r2SCAN run on HfTiCoIr in F-43m finished: modulus of rigidity = 77.5 GPa, elastic modulus = 205 GPa, Poisson's ratio = 0.32, density ρ = 12.7 g/cm^3, modulus of hydrostatic compression = 191 GPa, universal anisotropy index A^U = 0.03
r2SCAN run on CaSc4O6 in Cmcm finished: Fermi-level DOS projected onto Ca 3d orbitals (per eV per Ca atom) = 0.071, Fermi-level DOS projected onto Sc 3d orbitals (per eV per Sc atom) = 0.76, Fermi-level DOS projected onto O 2p orbitals (per eV per O atom) = 0.055
r2SCAN run on AgPbAsO4 in P-1 finished: Bader volume averaged over Ag sites = 20.6 Å³, Bader volume averaged over Pb sites = 22.4 Å³, Bader volume averaged over As sites = 7.5 Å³, Bader volume averaged over O sites = 14.3 Å³
r2SCAN+rVV10 run on K2SrNpS4 in P2/m finished: conduction-band density-of-states effective mass = 8.5 m_0, 300 K effective density of conduction-band states N_C = 6.2e+20 cm⁻³, energy separation to the next conduction band of the same spin = 0.00 eV, energy separation to the opposite-spin conduction band minimum = 0.94 eV, m_h* = 2.3 m_0, valence-band density-of-states effective mass = 2.5 m_0
HSE06 run on ZnIn2S4 in P-42m finished: computed minimum direct band gap = 2.52 eV, computed band gap including spin-orbit coupling = 2.50 eV; vs experimental value: ZnIn2S4 (P63mc): band gap = 2.46 eV (powder, diffuse reflectance); ZnIn2S4 (phase not stated): optical gap = 2.43 eV (powder, direct, hydrothermal microspheres, UV-Vis DRS Tauc plot)
r2SCAN run on DyErCu2O2Se2 in P4mm (remark: 4f levels left out) finished: energy above the convex hull = 14 meV atom⁻¹, density ρ = 8.33 g/cm^3
r2SCAN run on MgPdPt6 in P4/mmm finished: C_abs/V of a small sphere in water (400–700 nm) = 14 μm²/μm³, C_abs/V of a small sphere in water (700–1350 nm) = 2.6 μm²/μm³
r2SCAN run on La2Rh2Al3 in C2/m finished: ε_2^inter(0.5 eV) = 59, ε_2^inter(0.75 eV) = 50, ε_2^inter(1 eV) = 36, ε_2^inter(1.25 eV) = 26, ε_2^inter(1.5 eV) = 23, ε_2^inter(2 eV) = 16
r2SCAN run on Ni2PdZn8 in Cmmm finished: principal EFG component V_zz at the Ni site = -0.79 ×10²¹ V/m², η_Q(Ni) = 0.08, size of the Ni NMR quadrupolar coupling C_Q = 3.10 MHz, frequency of the uppermost Ni NQR line = 1.55 MHz, principal EFG component V_zz at the Pd site = -4.68 ×10²¹ V/m², η_Q(Pd) = 0.32
r2SCAN run on Ba3Au3In8 in C2/m finished: Drude plasma frequency = 3.03 eV, v_F,rms = 4.49 ×10⁵ m/s, product of resistivity and mean free path = 26.7 ×10⁻¹⁶ Ω m², ω_p,min = 2.40 eV, largest intraband plasma frequency = 3.88 eV, ρλ product along the best axis = 17.2 ×10⁻¹⁶ Ω m²
r2SCAN run on Hf2WAu in P4/mmm finished: E_form = -0.28 eV per atom
r2SCAN run on Ba4Zn3 in R-3m finished: 5p-projected electron count per Ba site in the occupied bands = 6.0, DOS-weighted average of E − E_F over occupied Ba 5p states = -14.35 eV, 3d-projected electron count per Zn site in the occupied bands = 10, DOS-weighted average of E − E_F over occupied Zn 3d states = -7.22 eV